RbIF4 (space group I4/mcm)
functional: DD-r2SCANH with spin-orbit coupling
calculated E_gap: 7.13 eV

barium thorate (space group Pm-3m, No. 221)
functional: HSE06
calculated E_gap: 4.62 eV

molybdenum mononitride (space group R3m, No. 160)
functional: r2SCAN
density: 9.10 g/cm3
cohesive energy E_c: 5.64 eV per atom
DOS at E_F: 0.53 per eV per atom
experimental value: MoN (hexagonal): density 9.2 g/cm³ (298 K)

NaYS2 (space group R-3m)
functional: HSE06
cell volume per atom: 22.6 Å³ per atom
experimental value: volume 22.49 Å³/atom (302 K, diffraction)

SrMgTiO4 (space group P4/nbm, No. 125)
functional: r2SCAN
calculated E_gap: 4.87 eV

natisite-type lithium vanadyl silicate
functional: PBE
maximum on-site magnetic moment: 0.67 μB
μ_0M_s: 0.00 T
energy of the lowest non-ferromagnetic order relative to the ferromagnetic state: -1.6 meV per magnetic atom
experimental value: ordered moment 0.55 μB (powder, for V, 1.5 K, polarised neutron diffraction)

MgCoGe2 (space group Cmcm, No. 63)
functional: a learned potential, on a structure that the potential relaxed and DFT didn't
mean atomic volume of the structure optimised with a machine-learned potential and not with DFT: 16.22 Å³ per atom
MLFF formation energy E_form of the MLFF-optimised structure without DFT re-optimisation: -0.117 eV per atom
MLIP energy above competing phases (MLIP-relaxed structure, no DFT relaxation): 142 meV per atom

NO2 (space group Im-3)
functional: r2SCAN+D4
formation energy from the elements: -0.17 eV per atom

K2Ra2V3F12 (space group P-3m1, No. 164)
functional: r2SCAN+rVV10
remark: the magnetic order is undecided
maximum on-site magnetic moment: 2.09 μB
μ_0M_s: 0.00 T
energy of the lowest non-ferromagnetic order relative to the ferromagnetic state: -266 meV per magnetic atom

U2AsP (space group C2/c)
functional: r2SCAN+rVV10
cell volume per atom: 23.7 Å³ per atom

CsRbSe (space group P4/nmm, No. 129)
functional: PBEsol
density: 3.69 g/cm3

ScPt2Al (space group Pmma, No. 51)
functional: r2SCAN
density: 12.09 g/cm3
energy relative to the most stable decomposition products: 64 meV per atom
cohesive energy E_c: 5.94 eV per atom
DOS at E_F: 0.36 per eV per atom

RbNaEuNbO5 (space group P4/nmm, No. 129)
functional: PBEsol with Hubbard-I f levels
calculated energy gap within Hubbard-I (either gapless or with a 4f level as a gap edge): 3.0 eV

Na4SnO3 (space group Cc, No. 9)
functional: PBE
formation energy from the elements: -1.34 eV per atom

Cs2LiInF6 (space group P63mc, No. 186)
functional: r2SCAN
cell volume per atom: 17.0 Å³ per atom

Cu2VPN4 (space group I-4, No. 82)
functional: r2SCAN+rVV10
density: 5.41 g/cm3
cohesive energy E_c: 4.97 eV per atom